Calculated properties

C15 LuRh2 (Fd-3m) was studied in PET-OMAD-S (machine-learned potential), where its volume per atom equals 16.8 Å³/atom. In experiments on it, the volume is 16.58 Å³/atom (diffraction).